Calculated properties

| Crystal | Space group | System | Theory | Remark | Result | measured |
|---|---|---|---|---|---|---|
| RbHSe | P2₁/m | - | HSE | - | heat of formation -0.77 eV per atom | - |
| CaAlSbS | R3m | - | SCAN | doubtful: it includes the strain energy of another functional's geometry | heat of formation -1.12 eV per atom | - |
| ordered Sn₁.₂₅Si₀.₇₅Pb | P3m1 | at p = 0.5 GPa | optB88-vdW | - | electronic DOS in a window of about ±0.4 eV centered on the Fermi energy 0.225 states/eV per atom | - |
| CaCoNiSi₂ | I4̄m2 | - | TASK | - | computed energy band gap 0.00 eV | - |
| Ta₂InSe₂S₂ | Imm2 | - | N12 | - | electronic DOS in a window of about ±0.4 eV centered on the Fermi energy 0.432 states/eV per atom | - |
| NiAgAu₂In₂ | P3m1 | - | PET-OMat-S (machine-learned potential) | - | heat of formation -0.07 eV per atom | - |
| ordered Ba₀.₅Ca₀.₅InBi₂ | Imma | - | PET-OMAD-S (machine-learned potential) | - | cell volume per atom 30.6 Å3/atom | - |
| Ni₃Si₄ | C2/m | - | vdW-DF2 | doubtful: it includes the strain energy of another functional's geometry | heat of formation -0.03 eV per atom | - |
| In₃N₂P | Cmc2₁ | - | HSE | - | computed minimum vertical band gap 0.984 eV; directionally averaged hole effective mass (harmonic mean) 0.215 m_e | - |
| Fe2In3 | P-3m1 | - | MACE-MPA-0 (machine-learned potential) | - | heat of formation 0.18 eV per atom | - |
| FeCoNi₂B₄ | Pm | uniaxial strain ∥ [100]: +3% | r²SCAN | - | computed energy band gap 0.00 eV | - |
| Sr₂SH₂ | I4/mmm | - | HSE | - | computed minimum vertical band gap 3.681 eV; median photon energy of the optical transitions 7.424 eV | - |
| C₇H₄I₂Se | P2₁/m | - | r2SCAN+D3(BJ)-ATM | doubtful | direction-averaged optical dielectric constant 4.992; orientationally averaged refractive index in the long-wavelength limit 2.234 | - |
| YAB (YAl₃B₄O₁₂) | - | at p = 12 GPa | r²SCAN | - | cell volume per atom 8.5 Å3/atom | YAl3B4O12 (R32) at ambient pressure: volume 9.03 Å³/atom (diffraction) |
| C₁₈H₁₀Cl₂O₂S₂ | P1̄ | -3.6% [100] uniaxial strain, lateral dimensions fixed | rVV10 | - | lowest zone-center optical phonon frequency (negative if imaginary) 62.94 1/cm | - |
| WSBr₄ | P1̄ | - | rev-vdW-DF2 | doubtful | directionally averaged hole effective mass (harmonic mean) 1.542 m_e | - |
| ZnS | P6₃/mmc | - | r²SCAN | - | heat of formation -0.74 eV per atom | ZnS (sphalerite, F-43m): formation enthalpy -205.98 kJ/mol (298.15 K) |
| HfNiSi3 | Cmmm | - | r²SCAN | - | cell volume per atom 14.7 Å3/atom | - |
| CsCl-type VRu | - | at p = 4 GPa | GGA-PBEsol | - | cell volume per atom 12.9 Å3/atom | VRu (Pm-3m) at ambient pressure: volume 13.37 Å³/atom (diffraction) |
| Mg₅Y₃ | I4/mmm | in the Mg₅Sc₃ lattice | r²SCAN | - | average nearest-neighbor distance 3.054 Å; mean radius of the first coordination shell around the yttrium site 3.276 Å | - |
| Cs₂RbCoO₆ | Fm3̄m | - | r²SCAN | - | net magnetization 0.60 μB per atom | - |
| Co₂Ni₃Al₃ | Amm2 | at p = 5 GPa | PBEsol+DMFT | - | maximum dynamically screened moment of a d shell in the paramagnetic state 0.676 Bohr magnetons; max. instantaneous d moment 1.490 Bohr magnetons; effective mass enhancement 1.891 | - |
| TaNb₂Mo₃ | P2/m | - | r²SCAN | - | cell volume per atom 16.7 Å3/atom | - |
| NbNi2 | P63/mmc | -2% biaxial strain in the (0001) plane | GGA-PBEsol | - | electronic DOS in a window of about ±0.4 eV centered on the Fermi energy 1.306 states/eV per atom; energy difference ΔE with respect to the unstrained lattice 14.86 meV per atom; average of the two in-plane principal stresses (tension taken as positive) -9.493 GPa | - |